Simulation summary

1. cubic Al₃BN₄ (P4̄3m), (110) biaxial strain, ε_∥ = +1%, ε_⊥ = 0: r2SCAN theoretical electronic band gap 3.87 eV
2. trigonal Ga₂B₆N₅P₃ (P3m1): HSE06 theoretical electronic band gap 1.20 eV
3. tetragonal Au₂Cu₂SnSb (I4mm), +1% isotropic strain within the (001) plane: r2SCAN+SOC theoretical electronic band gap 0.00 eV
4. monoclinic Sr₂CaAu₃Si₆ (C2/m): optB86b-vdW theoretical electronic band gap 0.00 eV
5. tetragonal Ti₂Ni₂GeSi (P4mm): PBEsol theoretical electronic band gap 0.00 eV
6. VB4 (C2/m): LDA theoretical electronic band gap 0.00 eV
7. monoclinic calcium metavanadate (C2/m), -4.5% isotropic strain within the (001) plane: r2SCAN theoretical electronic band gap 3.36 eV
8. rhombohedral Na₂SnGeBr₆ (R3): HISS (remark: doubtful: the cell's symmetry or starting geometry may have kept it from a lower structure) theoretical electronic band gap 2.48 eV
9. NbTiC2 (P4/mmm), on the lattice of ZrTiC2: LDA theoretical electronic band gap 0.00 eV
10. monoclinic Mg₂Si₂P₃Sb (C2), lattice fixed to that of Mg₂Si₂P₃As: GW (G₀W₀@LDA) theoretical electronic band gap 1.39 eV
11. BeCdSi2P4 (I-4), on the lattice of BeZnSi2P4: LDA theoretical electronic band gap 1.12 eV
12. tetragonal Rb₂ZnGeTe₄ (I4̄2m): HSE06 theoretical electronic band gap 1.38 eV
13. monoclinic CsK₂InCl₄ (P2/m), lattice fixed to that of RbK₂InCl₄: r2SCAN theoretical electronic band gap 3.68 eV
14. tetragonal TaW₂Mo₅ (I4/mmm): HISS theoretical electronic band gap 0.00 eV
15. cubic TaRuBi (F4̄3m): PBEsol theoretical electronic band gap 0.59 eV
16. rhombohedral MgCdS₂ (R3m), +1% uniaxial deformation along [0001]: HSE06 theoretical electronic band gap 2.93 eV
17. orthorhombic MgSi (Cmcm): HSE12s+SOC theoretical electronic band gap 0.00 eV
18. Sc2Co (I4/mcm): HSE03 theoretical electronic band gap 0.00 eV
19. CaFeOS (P21), +2.4% biaxial strain in the (100) plane, other dimensions held: r2SCAN theoretical electronic band gap 1.18 eV [experimental value: unstrained CaFeOS (polar hexagonal layered, CaZnOS type, P63mc): band gap 1.43 eV (powder, diffuse reflectance UV-visible spectroscopy)]
20. löllingite (iron diarsenide), at 8 GPa: PBEsol theoretical electronic band gap 0.23 eV [experimental value: FeAs2 (Pnnm) at ambient pressure: band gap 0.22 eV (298 K)]
21. wurtz-stannite MgCu₂SiS₄: sX-LDA theoretical electronic band gap 3.01 eV [experimental value: band gap 3.2 eV (orthorhombic)]
22. orthorhombic Ti₃GaC (Cmcm), -2.4% uniaxial deformation along [001]: r2SCAN-L theoretical electronic band gap 0.00 eV
23. InBN2 (I-42d): evGW0@r2SCAN theoretical electronic band gap 3.04 eV
24. hexagonal AuPd (P6̄m2), lattice fixed to that of PtPd: HSE06 theoretical electronic band gap 0.00 eV
25. rhombohedral HfNbP₂ (R3m): SCAN theoretical electronic band gap 0.00 eV
26. rhombohedral Ta₃W₂ (R3̄m): HSE06 theoretical electronic band gap 0.00 eV
27. Mg2SnGeO6 (R3): MGGAC theoretical electronic band gap 4.46 eV
28. cubic Pd₃Cd (Pm3̄m): HISS theoretical electronic band gap 0.00 eV
29. orthorhombic MgZnTh₂N₄ (Pmm2): revM11 theoretical electronic band gap 6.30 eV
30. orthorhombic Pt₃Au (Cmmm): HSE06 theoretical electronic band gap 0.00 eV
31. orthorhombic Na₂POF₅ (Imm2): PBEsol+D3(BJ) theoretical electronic band gap 4.70 eV
32. W4S6TeSe (Cm): rVV10 theoretical electronic band gap 0.91 eV